crystal & space group & system & theory & remark & V/N [Å³/atom] & experimental value \\
\hline
Nb6CuAsP & P-6, no. 174 & - & r2SCAN meta-GGA & - & 16.5 & - \\
WPt2Se3Te3 & Cm, no. 8 & under an applied pressure of 4 GPa & r²SCAN+rVV10 & - & 22.1 & - \\
Ca4Ni4Pb & C2/m, no. 12 & - & r²SCAN+rVV10 & - & 21.3 & - \\
ordered Ba0.25Sr0.75O & Cmmm, no. 65 & - & GGA-PBEsol & - & 17.9 & - \\
CaAg6Ga2 & P4/mmm, no. 123 & - & r²SCAN+SOC & - & 18.9 & - \\
RuIrNi2Al4 & Pmm2, no. 25 & - & MACE-MPA-0 (machine-learned potential) & - & 12.9 & - \\
CuTa2O6 & P42/mnm & - & PET-OMat-S (machine-learned potential) & - & 11.8 & - \\
HoPo & I4/mmm & - & GGA-PBEsol & doubtful & 32.1 & HoPo (Fm-3m): volume = 29.79 Å³/atom (diffraction) \\
PdNi2Si2 & I4/mmm & at 2 GPa & SevenNet-l3i5 (machine-learned potential) & - & 12.9 & - \\
ordered Mg0.5Zn0.5Pd & Fm-3m, no. 225 & - & HSEsol & - & 14.4 & - \\
HfClI3 & P63mc, no. 186 & - & r²SCAN+D3(BJ) & doubtful: two programs disagree under rev-vdW-DF2 & 44.6 & - \\
BaCaRh4In2 & P2/m, no. 10 & (001) biaxial strain, ε = +1.2% & GGA-PBEsol & - & 24.0 & - \\
PF3 & Ama2, no. 40 & under an applied pressure of 4 GPa & MACE-MPA-0+D3(BJ) (machine-learned potential) & doubtful: it relaxed to a cell whose proportions differ from the given one's by over 8% & 14.7 & - \\
AlGaTe2 & Cm & - & HSE06+D3 & - & 31.2 & - \\
ZrNbSe3Te & Pm, no. 6 & (001) biaxial strain, ε = +1.5% & rVV10 & - & 26.0 & - \\
C4H20B4Cl2N2O6 & P-1, no. 2 & - & HSE06+D3 & - & 9.4 & - \\
PbCdSSe & P2/m, no. 10 & - & PET-OMAD-S (machine-learned potential) & - & 24.1 & - \\
CdZn2STe2 & C222, no. 21 & - & DFT-LDA & - & 23.6 & - \\
Na3LuCl6 & R3, no. 146 & - & r2SCAN meta-GGA & - & 25.5 & - \\
W5Al2C3 & R-3m, no. 166 & - & PET-MAD-S 1.6 (machine-learned potential) & - & 12.7 & - \\
MgZn2O3 & P3m1, no. 156 & - & rigid-ion Morse (force field) & - & 11.8 & - \\
Lu2AuCu & Pmc21 & - & PET-MAD-S 1.6 (machine-learned potential) & - & 20.9 & - \\
Ca6SO2I6 & P-31m & - & r²SCAN+D3(BJ)-ATM & - & 28.7 & - \\
Ag2GeS3 & Cmc21, no. 36 & uniaxial [010] strain of -3.6% & HSE06 hybrid DFT & - & 22.4 & unstrained Ag2GeS3 (Cmc21): volume = 22.06 Å³/atom (diffraction) \\
Ti4FeRh & P4/mmm, no. 123 & - & GGA-PBEsol & - & 14.2 & - \\
21R-SiC & - & under an applied pressure of 2 GPa & r2SCAN meta-GGA & - & 10.2 & SiC (P3m1) at ambient pressure: volume = 10.35 Å³/atom (diffraction) \\
N & C2/c, no. 15 & under an applied pressure of 4 GPa & rev-vdW-DF2 & - & 14.4 & - \\
CTe14 & R-3m, no. 166 & - & rVV10 & - & 40.4 & - \\
Sr3Fe2O4Cl2 & I4/mmm, no. 139 & - & GGA-PBEsol & - & 15.5 & - \\
La6Co2Pd & P-31m, no. 162 & ordering with P-31m symmetry, 67% of pairs unlike & r2SCAN meta-GGA & - & 33.1 & - \\
cubic SrVO3 & - & uniaxial [110] strain of +1.5% & GGA-PBEsol & - & 11.2 & unstrained SrVO3 (Pm-3m): volume = 11.33 Å³/atom (diffraction) \\
VPSe & Immm, no. 71 & - & r2SCAN meta-GGA & - & 15.5 & - \\